1. YPS (Pnma, #62): r²SCAN E_f -1.8 eV atom⁻¹
2. PdGa (Pm-3m): r²SCAN cell volume per atom 15 Å³/atom [measured: PdGa (P213): volume 14.68 Å³/atom (295 K, diffraction)]
3. Ba2ErSbO6 (Fm-3m, #225): PET-OMat corrected by r2SCAN, by classical dynamics (remark: an upper limit) base-10 logarithm of the oxygen tracer diffusivity D* (or its upper bound) at 1200 K and 2% vacancies on the O sublattice, by MD using a DFT-corrected machine-learning potential -7.27 cm²/s, base-10 logarithm of the partial ionic conductivity of oxygen at 1200 K with 2% of O sites unoccupied (value or upper bound) -1.90 log₁₀ of S/cm
4. RbGaO (I-4m2, #119): r²SCAN E_f -1.1 eV atom⁻¹
5. PdAg5Cd (Imm2, #44): r²SCAN theoretical density 10.44 g cm⁻³, decomposition energy (negative if stable) 34 meV per atom, cohesive energy E_c 2.89 eV atom⁻¹, density of states at the Fermi level 0.27 per eV per atom
6. CsRbPtGe (P3m1): r2SCAN+rVV10 cell volume per atom 37 Å³/atom
7. GaP with 45% GaAs, doped with 10^18.8 cm⁻³ Be, grown at 900 °C with anion share 0.5: VASP (PBEsol with hybrid band edges) base-10 logarithm of the hole concentration per cm³ 18.80, log₁₀(compensating charge density/cm⁻³) 15.77, supersaturation (μ − μ_sat) -0.427 eV
8. BaCu2O2 (I41/amd): r²SCAN cell volume per atom 16 Å³/atom [measured: volume 16.48 Å³/atom (diffraction)]
9. TlPaO3 (Pm-3m, #221): r²SCAN cell volume per atom 17 Å³/atom
10. Li2PdCl6 (C2/m, #12), (001) slab: r2SCAN+rVV10 E_vac − E_VBM (semilocal DFT) 8.06 eV, EA (semi-local DFT) 6.38 eV
11. BaReOsP2 (I-4m2): r²SCAN cell volume per atom 20 Å³/atom
12. Li7Mg2Ga7O16 (P2/m, #10): r²SCAN theoretical density 4.93 g cm⁻³, decomposition energy (negative if stable) 37 meV per atom, cohesive energy E_c 4.74 eV atom⁻¹
13. RbCuCl2 (R-3m, #166): DD-r2SCANH with spin-orbit coupling lowest direct band-to-band transition energy minus band gap in DD-r2SCANH 0.30 eV
14. Si, doped with 10^20.2 cm⁻³ Al, grown at 1200 °C: VASP (PBEsol with hybrid band edges) base-10 logarithm of the hole concentration per cm³ 20.17, log10 of the solubility limit in cm⁻³ 19.59, supersaturation (μ − μ_sat) 0.327 eV
15. PtSeS (P3m1, #156): r2SCAN+D4 cell volume per atom 20 Å³/atom
16. LaPdGe2 (Cmcm), (110) surface: r²SCAN vacuum work function 3.1 eV
17. Ba2OTe (P4/nmm, #129): r²SCAN E_f -2.5 eV atom⁻¹
18. BaPd2Si (Cmcm, #63), (010) slab: r²SCAN vacuum work function 3.5 eV
19. MgMoO3 (P-1, #2), (012) slab: r²SCAN γ_surf 1.2 J/m^2
20. NaTlO2 (R-3m): HSE06 computed band gap 1.8 eV
21. NaPaO3 (Pnma, #62), (010) slab: r2SCAN+rVV10 ionization potential 5.0 eV
22. CaBi2O6 (P-31m), (0001) surface: band alignment in G0W0 (on r2SCAN's bands) ionisation energy of the most stable surface (G₀W₀) 7.40 eV, electron affinity from one-shot GW 4.47 eV
23. BaPdAg (P63/mmc, #194): r²SCAN cell volume per atom 28 Å³/atom
24. Cd-based ZIF with Br at ring position 2 and H at ring positions 4 and 5: our DFT code (PBE-D3) bulk modulus B 5.13 GPa, static dielectric constant ε_s 2.17, theoretical density 1.34 g cm⁻³
25. Cs2PdCl2F2 (Cmmm, #65), (201) slab: band alignment in G0W0 (on r2SCAN's bands) E_vac − E_VBM at the G0W0 level 7.65 eV, EA (G0W0, most stable surface) 2.79 eV
26. Re2RuOs2 (Ama2, #40): r²SCAN magnetization M 0.0 μB/atom
27. GaSb deformed to +2% strain: VASP (mBJ) bimolecular recombination coefficient B 1.11 10⁻¹⁰ cm³/s, log10 of the phononless hole Auger coefficient -27.31 cm⁶/s, height of the lowest X or L valley 0.263 eV
28. Ta2Os (I4/mmm): r²SCAN cell volume per atom 17 Å³/atom
29. Ba2SiSe4 (P21/m): HSE06 computed minimum direct band gap 3.26 eV
30. cation-first AlP/SiGe3 heterojunction with As–Zn pairs at −1.2% substrate strain: PBEsol magnitude of the barrier strain 1.41 %
31. TmScBC2 (I4mm, #107), (110) slab: RPBE activation barrier E_a for dissociating gaseous NH3 on the surface, calculated with the RPBE functional 0.00 eV, dissociation barrier of adsorbed NH3 (RPBE) 0.56 eV, RPBE energy of the NH3 dissociation transition state relative to the gas-phase molecule and clean surface -0.08 eV, adsorption energy of intact NH3 (RPBE) -0.64 eV, E_ads(dissociated NH3, adjacent fragments, RPBE) -1.39 eV
32. RuIr2 (P63/mmc, #194): r²SCAN magnetization M 0.0 μB/atom